Simulation summary

We ran PBE on Fe3Ni4 [C2/m] (-1% biaxial strain in the (100) plane) and found that its cell length a is 10.93 Å, its lattice parameter b is 2.502 Å, its cell parameter along the c axis is 6.124 Å, its theoretical density is 8.533 g cm⁻³, its mean nearest-neighbour (NN) spacing is 2.478 Å and its min. Fe–1NN distance is 2.477 Å.
When ordered PtGe₀.₅Si₀.₅ [Pmn2₁, No. 31] (biaxial ε∥ = +1%, (010) plane) is calculated with PBEsol, the cell length a is 3.663 Å, the lattice parameter b is 5.646 Å, the cell parameter along the c axis is 6.059 Å, the theoretical density is 13.01 g cm⁻³, the mean nearest-neighbour (NN) spacing is 2.455 Å and the min. Pt–1NN distance is 2.419 Å.
We ran PBEsol on CuInAsCl [I2₁2₁2₁, No. 24] (biaxial ε∥ = +3.6%, (001) plane) and found that its cell length a is 6.053 Å, its lattice parameter b is 6.317 Å, its cell parameter along the c axis is 10.22 Å, its theoretical density is 4.909 g cm⁻³, its mean nearest-neighbour (NN) spacing is 2.434 Å and its min. Cu–1NN distance is 2.337 Å.
As measured, unstrained CuZn2As2O8 (stranskiite, P-1) has a density of 5.23 g/cm³ (single crystal, measured specific gravity). When stranskiite (CuZn₂As₂O₈) (biaxial ε∥ = +2.25%, (010) plane) is calculated with PBEsol, the cell length a is 5.213 Å, the lattice parameter b is 5.252 Å, the cell parameter along the c axis is 6.889 Å, the theoretical density is 4.874 g cm⁻³, the mean nearest-neighbour (NN) spacing is 1.769 Å and the min. Cu–1NN distance is 1.911 Å.
When Ba₂TiNbO₆ [P4/mmm, No. 123] (external pressure of 10 GPa) is calculated with PBEsol, the cell length a is 3.962 Å, the cell parameter along the c axis is 7.906 Å, the theoretical density is 6.842 g cm⁻³, the mean nearest-neighbour (NN) spacing is 2.128 Å, the min. Ti–1NN distance is 1.963 Å and the maximum first-shell bond length around titanium is 1.981 Å.
When ordered In₀.₅Ga₀.₅N [P4̄m2, No. 115] (biaxial ε∥ = +1%, (001) plane) is calculated with PBEsol, the cell length a is 3.370 Å, the cell parameter along the c axis is 4.725 Å, the theoretical density is 6.577 g cm⁻³, the mean nearest-neighbour (NN) spacing is 2.020 Å, the min. N–1NN distance is 1.980 Å and the maximum first-shell bond length around nitrogen is 2.143 Å.
When Fe₆PtNi [P4/mmm, No. 123] (biaxial ε∥ = -1.5%, (110) plane) is calculated with PBEsol, the cell length a is 3.920 Å, the cell parameter along the c axis is 6.091 Å, the theoretical density is 10.46 g cm⁻³, the mean nearest-neighbour (NN) spacing is 2.459 Å, the min. Ni–1NN distance is 2.435 Å and the maximum first-shell bond length around nickel is 2.435 Å.
Measurements on SiS2 (I-42d) find a = 5.42, c = 8.718 Å (diffraction). Measurements on SiS2 (Ibam) find a density of 2 g/cm³. We ran LDA on tetragonal SiS2 [I-42d] and found that its cell length a is 5.371 Å, its cell parameter along the c axis is 8.619 Å, its theoretical density is 2.463 g cm⁻³ and its mean nearest-neighbour (NN) spacing is 2.129 Å.
In the lab, In2Ge2O7 (C2/m) shows a = 6.647, b = 8.773, c = 4.918 Å (300 K, X-ray diffraction, on the paper's own axes). When monoclinic indium germanate (external pressure of 7.5 GPa) is calculated with PBE, the cell length a is 6.681 Å, the lattice parameter b is 8.718 Å, the cell parameter along the c axis is 4.926 Å, the theoretical density is 5.753 g cm⁻³, the mean nearest-neighbour (NN) spacing is 1.817 Å and the min. In–1NN distance is 2.113 Å.
When La₂Co₃Al₉ [Cmcm, No. 63] is calculated with PBE, the cell length a is 12.95 Å, the lattice parameter b is 7.621 Å and the cell parameter along the c axis is 9.553 Å.
We ran PBE on TaSbO₅ [I4mm, No. 107] and found that its cell length a is 5.334 Å, its cell parameter along the c axis is 9.315 Å, its theoretical density is 4.795 g cm⁻³ and its mean nearest-neighbour (NN) spacing is 1.914 Å.
When RhCo₄Ni [P3m1, No. 156] (+2.25% [11̄00] uniaxial strain) is calculated with PBEsol, the cell length a is 2.555 Å, the cell parameter along the c axis is 12.07 Å, the theoretical density is 9.822 g cm⁻³, the mean nearest-neighbour (NN) spacing is 2.444 Å, the min. Rh–1NN distance is 2.498 Å and the maximum first-shell bond length around rhodium is 2.593 Å.
When HfWO₅ [I4mm, No. 107] is calculated with r²SCAN, the cell length a is 5.288 Å, the cell parameter along the c axis is 9.597 Å, the theoretical density is 5.473 g cm⁻³ and the mean nearest-neighbour (NN) spacing is 1.867 Å.
Experimentally, Pt3Ga (Pm-3m) has a = 3.893 Å (L1_2). We ran PBEsol on L12 Pt₃Ga and found that its cell length a is 3.889 Å, its theoretical density is 18.49 g cm⁻³, its mean nearest-neighbour (NN) spacing is 2.750 Å, its min. Ga–1NN distance is 2.750 Å and its maximum first-shell bond length around gallium is 2.750 Å.
When Hf₃NiSi₄ [Pm, No. 6] is calculated with PBEsol, the cell length a is 5.083 Å, the lattice parameter b is 3.771 Å, the cell parameter along the c axis is 6.706 Å, the theoretical density is 9.290 g cm⁻³, the mean nearest-neighbour (NN) spacing is 2.468 Å and the conventional unit cell angle β is 100.8 deg.
Measurements on PdAsSe (kalungaite, Pa-3) at ambient pressure find a density of 7.59 g/cm³ (calculated from X-ray cell, natural mineral). When PdAsSe [Immm, No. 71] (external pressure of 10 GPa) is calculated with PBE+D3(BJ), the cell length a is 3.600 Å, the lattice parameter b is 5.323 Å, the cell parameter along the c axis is 10.37 Å, the theoretical density is 8.704 g cm⁻³, the mean nearest-neighbour (NN) spacing is 2.587 Å and the min. Pd–1NN distance is 2.581 Å.